DFT results

At the DFT-PBE level, O3 Pb1 Ti1 (R3m) shows a volume of 13 Å³ per atom. As measured, O3 Pb1 Ti1 (P4mm) has a volume of 12.68 Å³/atom (298 K, diffraction).
At the DFT-PBE level, Y12Ni6In (Im-3) shows a formation energy of -0.4 eV per atom.
According to vdW-DF-cx, Fe3 Hg1 Ni4 (Pmmm) (remark: doubtful: it includes the strain energy of another functional's geometry) has a formation energy of 0.1 eV per atom.
At the WC level, WMoCo6 (P-6m2) shows a net magnetic moment of 0.2 μB per atom.
At the DFT-PBEsol level, β-Sn (I41/amd) (remark: without LO-TO splitting) shows a highest zone-center phonon frequency of 131 cm⁻¹. As measured, it has a highest zone-centre phonon of 125.1 cm⁻¹ (beta-Sn, body-centred tetragonal, 300 K, Raman scattering).
According to DFT-PBEsol, InAlPAs (Pm) (-1.5% uniaxial strain along [010]) has a hole mass (harmonic mean over directions) of 0.181 m_e, an energy relative to the unstrained cell of 1.716 meV/atom and a uniaxial stress, positive in tension of -1.463 GPa.
According to HSE06@PBE, Cd1 Mg1 S4 Zn2 (Pm) has a calculated band gap of 2.9 eV.
According to r²SCAN+D3(BJ), a sheet of In6Se5S (-2% uniaxial strain along a shortest lattice vector) has a calculated band gap of 2.2 eV.
At the MACE-MPA-0 (machine-learned potential) level, rutile TiO₂ (P4₂/mnm) (biaxially strained by +0.75% in the (001) plane) shows a lowest optical phonon at the zone centre (negative if imaginary) of -118.9 cm⁻¹.
At the PBE+D3(BJ) level, 6R-CaSi₂ shows a density of states at the Fermi level of 0.180 states/eV per atom.
At the rev-vdW-DF2 level, SnSi2O6 (C2) (on the lattice of GeSi2O6) shows a hole mass (harmonic mean over directions) of 2.617 m_e.
At the PET-OMat-S (machine-learned potential) level, Al1 Ti1 (P-6m2) (biaxially strained by -1.6% in the (11-20) plane) shows an energy relative to the unstrained cell of 5.230 meV/atom and a mean in-plane stress, positive in tension of -2.882 GPa.
According to DFT-r2SCAN, Sr3GeSe4 (Pm-3m) has a formation energy of -1.7 eV per atom.
At the WC level, Al2 Ga2 La1 (P-3m1) shows a density of states within about 0.2 eV of the Fermi level of 0.504 states/eV per atom.
According to MACE-MPA-0+D3(BJ) (machine-learned potential), SnSi7C8 (P3m1) has a formation energy of -0.1 eV per atom.
According to DFT-PBE, Au1 Br3 Na1 (C2/m) has a formation energy of -0.8 eV per atom.
According to EAM (force field), Al2 Co2 Cu1 (R3m) has an elastic constant C44 of 34.38 GPa, a Poisson's ratio (Hill average) of 0.319, a longitudinal speed of sound in a polycrystal of 4.735 km/s, a transverse speed of sound in a polycrystal of 2.444 km/s and an elastic Debye temperature of 343.5 K.
At the mBJ level, Cd3In2SnO8 (Cm) shows a calculated band gap of 1.8 eV.
At the DFT-PBEsol level, Al1 Ga1 P2 (R3m) (+3.6% (0001) biaxial strain, out-of-plane dimension fixed) shows a mean distance to the nearest neighbour of 2.391 Å, a shortest distance from Ga to its first shell of neighbours of 2.390 Å and a longest distance from Ga to its first shell of neighbours of 2.430 Å.
According to DFT-PBE, Mo1 O6 W1 (P4/mmm) (under 7.5 GPa pressure) has a volume of 14 Å³ per atom.
According to DFT-PBEsol, C5 Hf3 W3 (Cm) (+1.5% (001) biaxial strain, out-of-plane dimension fixed) has a density of states within about 0.4 eV of the Fermi level of 0.364 states/eV per atom, an energy relative to the unstrained cell of 9.627 meV/atom and a mean in-plane stress, positive in tension of 8.357 GPa.
According to DFT (LDA), Gd1 La1 O3 (P3m1) has a largest spin moment on one atom of 6.778 μB.
At the DFT-PBE level, Si1 Sn1 (R3m) (biaxially strained by -2% in the (0001) plane) shows a hole mass (harmonic mean over directions) of 0.095 m_e, an energy relative to the unstrained cell of 9.733 meV/atom and a mean in-plane stress, positive in tension of -2.850 GPa.
According to DFT-PBEsol, Al2 O3 (R-3) (biaxially strained by -4.5% in the (0001) plane) has a volume of 8 Å³ per atom. As measured, unstrained Al2 O3 (R-3c) has a volume of 8.47 Å³/atom (diffraction).